Compound & Space group & Functional & Remark & Result & observed \\
\hline
PbSi5C6 & P3m1, trigonal & SevenNet-l3i5+D3(BJ) (machine-learned potential) & - & C44 84.15 GPa & - \\
wurtzite ZnTe & - & Stillinger-Weber (force field) & - & C44 18.48 GPa & - \\
Mn6O & P-31m, trigonal & CHGNet 0.3.0 (machine-learned potential) & doubtful: it relaxed to a cell whose proportions differ from the given one's by over 8% & C44 49.30 GPa; ν (Hill average) 0.380; polycrystalline longitudinal elastic wave velocity vl 5.982 km/s; transverse wave speed cT in a polycrystalline solid 2.634 km/s; Debye temperature from elastic constants 407.1 K & - \\
Ba2PbSnF8 & P4mm, tetragonal & PET-MAD-S 1.6+D3(BJ) (machine-learned potential) & - & C44 19.16 GPa; ν (Hill average) 0.282 & - \\
rhombohedral Sb2Se3 & R-3m, rhombohedral & PET-MAD-S 1.6+D3(BJ) (machine-learned potential) & - & C44 23.95 GPa & - \\
SnPbSi6 & R3m, rhombohedral & PBE & - & C44 37.00 GPa; ν (Hill average) 0.239; polycrystalline longitudinal elastic wave velocity vl 5.341 km/s; transverse wave speed cT in a polycrystalline solid 3.126 km/s; Debye temperature from elastic constants 356.2 K & - \\
Ga6PAs5 & P3m1, trigonal & GFN1-xTB (tight binding) & - & C44 24.99 GPa; ν (Hill average) 0.301; HV (empirical estimate) 4.008 GPa; polycrystalline longitudinal elastic wave velocity vl 4.410 km/s; transverse wave speed cT in a polycrystalline solid 2.354 km/s; Debye temperature from elastic constants 272.2 K & - \\
HfRuN2 & P4/mmm, tetragonal & PET-OMat-S (machine-learned potential) & - & C44 86.87 GPa; ν (Hill average) 0.298 & - \\
LaSm & R-3m, rhombohedral & MACE-MPA-0 (machine-learned potential) & - & C44 17.08 GPa; ν (Hill average) 0.230; polycrystalline longitudinal elastic wave velocity vl 2.849 km/s; transverse wave speed cT in a polycrystalline solid 1.688 km/s; Debye temperature from elastic constants 169.4 K & - \\
Cu2Ni3SbO8 & R-3m, rhombohedral & CHGNet 0.3.0 (machine-learned potential) & - & C44 20.16 GPa; ν (Hill average) 0.418; polycrystalline longitudinal elastic wave velocity vl 4.622 km/s; transverse wave speed cT in a polycrystalline solid 1.737 km/s; Debye temperature from elastic constants 264.9 K & - \\
Sc2InAlO6 & R3, rhombohedral & MACE-MPA-0+D3(BJ) (machine-learned potential) & - & C44 84.86 GPa; ν (Hill average) 0.299; polycrystalline longitudinal elastic wave velocity vl 7.796 km/s; transverse wave speed cT in a polycrystalline solid 4.172 km/s; Debye temperature from elastic constants 620.5 K & - \\
PdCu5Sn6 & P-3m1, trigonal & PET-OMAD-S (machine-learned potential) & - & C44 48.00 GPa; ν (Hill average) 0.327; polycrystalline longitudinal elastic wave velocity vl 3.976 km/s; transverse wave speed cT in a polycrystalline solid 2.015 km/s; Debye temperature from elastic constants 254.3 K & - \\
Lu2GaAlO6 & R3, rhombohedral & SevenNet-0+D3(BJ) (machine-learned potential) & - & C44 79.69 GPa; ν (Hill average) 0.312; polycrystalline longitudinal elastic wave velocity vl 6.083 km/s; transverse wave speed cT in a polycrystalline solid 3.179 km/s; Debye temperature from elastic constants 472.2 K & - \\
Cu & Fm-3m, cubic & r2SCAN & - & C44 91.42 GPa & C44 = 75.42 GPa (295 K, reviewed average of published adiabatic measurements) \\
CuAlO2 & P3m1 & MACE-MPA-0 (machine-learned potential) & - & C44 24.47 GPa; ν (Hill average) 0.327; polycrystalline longitudinal elastic wave velocity vl 5.635 km/s; transverse wave speed cT in a polycrystalline solid 2.857 km/s; Debye temperature from elastic constants 420.2 K & - \\
Ta3Zr2CrN6 & P3m1 & PET-OMat-S (machine-learned potential) & - & C44 162.1 GPa & - \\
fcc Ru & - & PBE & - & C44 250.3 GPa; ν (Hill average) 0.245; polycrystalline longitudinal elastic wave velocity vl 6.807 km/s; transverse wave speed cT in a polycrystalline solid 3.958 km/s; Debye temperature from elastic constants 544.8 K & Ru (A3, P63/mmc): Debye temperature = 580 K; Ru (P63/mmc): longitudinal speed of sound = 6.53 km/s; Ru (hcp, P63/mmc): Poisson's ratio = 0.25, transverse speed of sound = 3740 m/s \\
TaHfC2 & P-6m2 & PET-OMat-S (machine-learned potential) & - & C44 137.5 GPa; ν (Hill average) 0.344 & - \\
hexagonal-diamond Ge & P63/mmc & GFN1-xTB (tight binding) & - & C44 27.37 GPa & - \\
ReCoNiAl & P4mm, tetragonal & SevenNet-l3i5 (machine-learned potential) & - & C44 107.8 GPa; ν (Hill average) 0.376; polycrystalline longitudinal elastic wave velocity vl 5.778 km/s; transverse wave speed cT in a polycrystalline solid 2.573 km/s; Debye temperature from elastic constants 373.6 K & - \\
B2 CoAl & Pm-3m, cubic & PBEsol & - & C44 154.8 GPa; direction-averaged Drude plasma frequency 4.015 eV; direction-averaged ρλ 17.12 10⁻¹⁶ Ω m²; ν (Hill average) 0.246; polycrystalline longitudinal elastic wave velocity vl 7.476 km/s; transverse wave speed cT in a polycrystalline solid 4.341 km/s & - \\
wurtzite AlN & P63mc, hexagonal & MEAM (force field) & - & C44 69.19 GPa & C44 = 118 GPa (hexagonal, single crystal, 298 K) \\
Ta3HfC2 & P63/mmc, hexagonal & MACE-MPA-0 (machine-learned potential) & - & C44 34.83 GPa; ν (Hill average) 0.392; polycrystalline longitudinal elastic wave velocity vl 4.761 km/s; transverse wave speed cT in a polycrystalline solid 2.007 km/s; Debye temperature from elastic constants 278.6 K & - \\
Sr2HfRuO6 & P4/mmm & SevenNet-0 (machine-learned potential) & - & C44 59.56 GPa; ν (Hill average) 0.300; polycrystalline longitudinal elastic wave velocity vl 6.077 km/s; transverse wave speed cT in a polycrystalline solid 3.249 km/s; Debye temperature from elastic constants 454.2 K & - \\